First-principles data

Within DFT (PBEsol), CuAl2-type iron distannide (ferromagnetic) is found to have a lattice parameter a of 6.434 angstrom, a unit-cell edge length c of 5.253 angstrom, a volumetric mass density of 8.958 g/cc and a mean nearest-neighbor separation of 2.705 angstrom. Experimentally, FeSn2 (CuAl2 type, I4/mcm) has a = 6.5, c = 5.31 Å (X-ray diffraction).
Pd$_{2}$CrNiO$_{4}$ in P2/m was studied in optB88-vdW (remark: doubtful: it includes the strain energy of another functional's geometry), where its enthalpy of formation equals -1.27 eV atom⁻¹.
cubic aluminium antimonide (under biaxial strain of +1.5% in the (001) plane) was studied in PBE+D3, where its strain energy equals 3.342 meV/atom and its mean in-plane stress (negative in compression) equals 1.187 GPa.
Within DFT (PBEsol), HfZrS4 in R-3m is found to have a calculated energy band gap of 0.00 eV.
Within DFT (PBE), Ni$_{3}$Cu$_{3}$Sn$_{2}$ in Amm2 (under biaxial strain of +1.2% in the (100) plane) is found to have a mean atomic volume of 13.9 A^3/atom.
Hf$_{2}$CN in R$\bar{3}$m (+3% uniaxial strain parallel to [0001]) was studied in CHGNet 0.3.0 (machine-learned potential), where its strain energy equals 8.037 meV/atom and its applied uniaxial stress (σ > 0 for tension) equals 6.647 GPa.
Within DFT (PBEsol), Ga$_{2}$AlSb$_{3}$ in P3m1 (under biaxial strain of +2% in the (10$\bar{1}$0) plane) is found to have a unit-cell edge length c of 21.77 angstrom, a volumetric mass density of 4.982 g/cc, a mean nearest-neighbor separation of 2.659 angstrom, a distance from antimony to the closest atom in its first coordination shell of 2.656 angstrom, a d$_{max}$ from Sb to its first coordination shell of 2.714 angstrom and a lattice strain perpendicular to the (10$\bar{1}$0) planes of -1.123 %.
Mg2SnSiO6 in R3 was studied in DFT (PBEsol), where its average electron effective mass equals 0.37 m0.
SiGa in F$\bar{4}$3m was studied in DFT (LDA), where its enthalpy of formation equals 0.31 eV atom⁻¹.
ordered In$_{0.75}$Ga$_{0.25}$ in Cmmm was studied in DFT (LDA) (remark: doubtful), where its mean carrier speed at the Fermi energy equals 11.32 10⁵ m/s.
TaW$_{2}$Mo$_{3}$N$_{6}$ in P3m1 was studied in PET-OMAD-S (machine-learned potential) (remark: without LO-TO splitting), where its highest-frequency Γ mode without LO–TO splitting equals 725 cm^-1.
Fe3Sn in P63/mmc (spins alternating (0001) planes) was studied in PW91, where its net spin moment equals 0.00 μB/atom. As measured, Fe3Sn (P63/mmc) has a net moment of 1.7 μB/atom (at 2 K, by SQUID magnetometry, on a single crystal).